Simulation summary

r²SCAN predicts that TaTiMoP$_3$ [P3m1] has a volume of 15.2 Å³/atom.
GGA-PBEsol gives RuIr [P4/mmm] a second-order elastic constant C$_{33}$ of 616.6 GPa, a second-order elastic constant C$_{44}$ of 292.4 GPa, a free-carrier plasma energy averaged over all directions of 10.04 eV, an in-plane Drude plasma frequency of 10.08 eV, an ω$_p$ ∥ c of 9.944 eV and a direction-averaged resistivity scaling figure of merit (ρ$_{0λ}$) of 3.928 10⁻¹⁶ Ω m².
In the lab, unstrained AgInO2 (3-layer polytype, R-3m) shows a = 3.276, c = 18.875 Å (powder X-ray diffraction). GGA-PBEsol gives delafossite silver indium oxide [R$\bar{3}$m] ((0001)-plane biaxial strain: -1%) a unit-cell parameter a of 3.242 Å, a unit-cell parameter c of 18.94 Å, a mass density of 7.361 g/cm3, an average nearest-neighbor distance of 2.092 Å, a shortest Ag–X distance (X in the first shell) of 2.067 Å and a longest Ag–neighbour distance in the first coordination sphere of 2.067 Å.
GGA-PBEsol gives PdCuSn2 [P-3m1] (remark: without LO-TO splitting) a highest-frequency Γ mode without LO–TO splitting of 222 1/cm.
PET-OMat-S (machine-learned potential) predicts that zinc silicon nitride [R$\bar{3}$m] has a minimum optical phonon frequency ω$_{min}$ at the Γ point (imaginary modes negative) of 85.46 1/cm.
LDA (VWN) gives LaAuGe [P6$_3$mc] (remark: doubtful) an electronic density of states near the Fermi level (within about 0.2 eV) of 0.174 states/eV per atom.
GGA-PBE gives CdCS$_3$ [R$\bar{3}$c] (remark: doubtful) a m$_h$* (harmonic average over directions) of 0.950 m_e.
GGA-PBEsol predicts that B$_2$AsSb [R3m] (uniaxially strained by +3% along [0001]) has a m$_h$* (harmonic average over directions) of 0.229 m_e, a G$_H$ of 97.76 GPa, an E$_{Hill}$ of 224.9 GPa, a second-order elastic constant C$_{11}$ of 256.3 GPa and a second-order elastic constant C$_{12}$ of 47.15 GPa.